simple cubic tin / PBEsol / mean Fermi velocity 13.52 10⁵ m/s
tetragonal PtCo₂Al₆ in #123, at 4 GPa / PBEsol / density of states within about 0.2 eV of the Fermi level 0.498 states/eV per atom
YInB2N4 in Cm, at 10 GPa / PBE / density 5.676 g/cm³ / mean distance to the nearest neighbour 1.665 Å / shortest distance from N to its first shell of neighbours 1.393 Å / longest distance from N to its first shell of neighbours 2.217 Å / change in volume -19.88 %
GeSi2O6 in C2, +1% uniaxial strain along [001] / PBE / mean electron effective mass 0.63 m_e
trigonal InGaPAs in #156, -2.4% biaxial strain in the (0001) plane / GFN1-xTB (tight binding) (remark: without LO-TO splitting) / highest zone-center phonon frequency 337 cm-1
tetragonal MgCdGa in #119 / PBEsol / lattice constant a 4.754 Å / lattice constant c 6.029 Å / density 5.033 g/cm³ / mean distance to the nearest neighbour 2.814 Å
trigonal Cd₄Hg₂SeTe₅ in #156, -2.4% biaxial strain in the (0001) plane / MACE-MPA-0 (machine-learned potential) / volume 34.7 Å³/atom
half-Heusler ScNiSb / HSE06 / theoretical band gap 0.41 eV; vs expt.: band gap 0.38 eV (Arrhenius fit of resistivity)
monoclinic zirconium triselenide in #11 / r2SCAN+D3(BJ) / theoretical band gap 0.61 eV; vs expt.: optical gap 1.25 eV (ZrSe3 type)
trigonal InGaP₂ in #156 / PBE / volume 23.6 Å³/atom
tetragonal sodium lanthanum titanate in #123, +1.6% uniaxial strain along [110], other dimensions held / PET-OMAD-S+D3(BJ) (machine-learned potential) / energy relative to the unstrained cell 2.760 meV/atom / uniaxial stress, positive in tension 4.575 GPa
hexagonal TaV₃C₄ in #187 / PBE / volume 11.4 Å³/atom
hexagonal YGaSi in #189 / PBEsol / formation energy -0.54 eV/atom
Al3PAsSb in P3m1 / PBE+D3 / lowest optical phonon at the zone centre (negative if imaginary) 54.93 cm⁻¹
ScVZn2 in P4/mmm / PBE / net magnetic moment 0.39 μB/atom
trigonal titanium disulfide in #164, +2.4% biaxial strain in the (0001) plane, other dimensions held / GFN1-xTB (tight binding) (remark: doubtful: it relaxed to a cell whose proportions differ from the given one's by over 8%) / density of states within about 0.2 eV of the Fermi level 0.428 states/eV per atom / mean Fermi velocity 0.971 10⁵ m/s / energy relative to the unstrained cell 8.511 meV/atom / mean in-plane stress, positive in tension 2.996 GPa